BeZn₃Se₄ (P4̄3m), bands: r2scan, direction: fastest, kelvin: 300, field: 100, length: 50; Monte Carlo on r2SCAN's valleys; maximum of the electron velocity–field curve 1.80 10⁷ cm/s; applied field needed to bring electrons to 90% of their highest drift velocity 33 kV/cm; field strength at which the electron drift velocity vd peaks 43 kV/cm; electron velocity roll-off from the peak field Ep to 2E_p 33 %; electron drift velocity at 100 kV/cm 1.10 10⁷ cm/s; electron ⟨E⟩ at 100 kV/cm 0.762 eV
Sr₃Ge₂P₄ (P2₁/c); r²SCAN; optical permittivity ε_opt 8.74
As2SO6 (P21212); r2SCAN+D4; theoretical bandgap energy 4.91 eV
delafossite copper(I) ferrite; r2SCAN+U (remark: without LO-TO splitting); top zone-centre optical mode 684 cm⁻¹ [measured: highest zone-centre phonon 692 cm⁻¹ (delafossite 3R rhombohedral, single crystal, 300 K, polarized micro-Raman)]
GeV3O9 (P4/ncc); r2SCAN+U; rigidity modulus 27 GPa; Young modulus 56 GPa
ScY₂N₃ (C2/m); B3LYP; optical permittivity ε_opt 7.98; min ω_opt(Γ) 134 cm⁻¹; highest zone-centre vibrational frequency including the LO shift 614 cm⁻¹
BiScS3 (Pnma), temperature: 600, bands: hse06, carriers: holes, doping: 19; strained cells' stresses (r2SCAN+rVV10); longitudinal elastic modulus (AMSET input) 80 GPa
ordered Hg₀.₅Zn₀.₅Te₀.₂₅S₀.₇₅ (C2); r2SCAN+rVV10; r2SCAN phonon thermal conductivity in the a direction at 300 K from Boltzmann transport theory 0.78 W m⁻¹ K⁻¹; b-axis lattice thermal conductivity at 300 K from the Boltzmann transport equation with r2SCAN 0.76 W m⁻¹ K⁻¹; lattice thermal conductivity along the c axis at 300 K (BTE, r2SCAN) 0.71 W m⁻¹ K⁻¹; κ-weighted median phonon MFP (r2SCAN, BTE, 300 K) 8.4 nm; isotope-pure κph at T = 300 K, averaged over directions (BTE, r2SCAN) 0.75 W m⁻¹ K⁻¹; fractional four-phonon contribution to the inverse lifetime of heat-carrying phonons at 300 K from Boltzmann transport theory at the r2SCAN level 31.8 %
barium zinc tungstate (Ba₂ZnWO₆) (Fm3̄m); the Bethe-Salpeter equation (on r2SCAN's bands); S1 exciton binding energy (BSE) 1.037 eV; energy of the first bright exciton relative to the lowest singlet exciton 406 meV; splitting between the lowest singlet and the first non-dark singlet 406 meV; total oscillator strength of the lowest bright exciton 2.13 per nm³; f_osc (first bright exciton, optimal polarization) 2.1 per nm³; E(S1) − E(T1) 367.2 meV
cubic nickelous oxide; Boltzmann equation in r2SCAN+U (remark: without scattering by spins); κ_lat anisotropy ratio (max/min) at 300 K from BTE calculations using r2SCAN with a Hubbard U correction 1.00; minimum over directions of the lattice thermal conductivity κl at 300 K from Boltzmann transport using r2SCAN with a Hubbard U correction 41.94 W m⁻¹ K⁻¹; average lattice thermal conductivity at 300 K from the Boltzmann transport equation with r2SCAN+U 41.94 W m⁻¹ K⁻¹ [measured: thermal conductivity 45 W/(m K) (298 K)]
Fe17O18 (P-1); r2SCAN+U; crystal density 5.67 g/cm³; energy above the convex hull of competing phases 32 meV atom⁻¹
Ga5As3Se3 (Pmm2), (130) surface; r²SCAN; surface energy 0.78 J m-2